Calculations on Mg8IrAu7Sn8 in F-43m with r2SCAN yield a bulk modulus of 82 GPa.

With r2SCAN, we obtain for LiCuGaAlS4 in I-4 a bulk modulus of 67 GPa.

With r2SCAN, we obtain for TaCu2Si2 in P-3m1 a bulk modulus of 151 GPa.

With r²SCAN+U, we obtain for BaV(BO3)2 in R-3 a bulk modulus of 107 GPa.

Calculations on Lu2Hf3 in P2/m with r2SCAN yield a bulk modulus of 76 GPa.

Calculations on Zr3Si2As4 in P4/nmm with r2SCAN yield a bulk modulus of 122 GPa.

Calculations on Ca2BiBr in I4_1/amd with r2SCAN yield a bulk modulus of 27 GPa.

Calculations on TiSi2N4 in P6_3/mmc with r2SCAN yield a bulk modulus of 103 GPa.

With r2SCAN, we obtain for W3B2C2 in P6_3/mmc a bulk modulus of 366 GPa.

With PBEsol, we obtain for Ba2B2O5 in P-1 a bulk modulus of 51 GPa.

Calculations on Pd4AuIn in C2/m with r2SCAN yield a bulk modulus of 164 GPa.

Calculations on Y4Mg3S9 in I4_1/amd with r2SCAN yield a bulk modulus of 65 GPa.

Calculations on B20 CrGe in P213 with PBEsol yield a bulk modulus of 172 GPa.

Experiment gives PbHfO3 (Pbam) a bulk modulus of 142 GPa (orthorhombic perovskite). Calculations on PbHfO3 in Pbam with r²SCAN+rVV10 yield a bulk modulus of 144 GPa.

Calculations on ScPt6Zn in P4/mmm with r2SCAN yield a bulk modulus of 227 GPa.

Calculations on HgBe4S5 in I-4 with r²SCAN+rVV10 yield a bulk modulus of 90 GPa.

Calculations on Nb3SeS3 in P6_3/m with r²SCAN+rVV10 yield a bulk modulus of 90 GPa.

With r2SCAN, we obtain for Be27S26 in F-43m a bulk modulus of 92 GPa.

With r2SCAN, we obtain for Ta4Pt2C3 in P-3m1 a bulk modulus of 269 GPa.

Calculations on VRu2Ir2 in C2/c with r2SCAN yield a bulk modulus of 331 GPa.

Calculations on GdSc3S6 in P2_1/m with r2SCAN yield a bulk modulus of 82 GPa.

Measurements on Ba2MgWO6 (Fm-3m) find a bulk modulus of 137 GPa (powder, high-pressure equation of state). Calculations on double perovskite Ba2MgWO6 with r2SCAN yield a bulk modulus of 135 GPa.

With r2SCAN, we obtain for MoTc2B in Cmcm a bulk modulus of 325 GPa.

With r2SCAN, we obtain for CsPd2Rh2O8 in P4_2/m a bulk modulus of 151 GPa.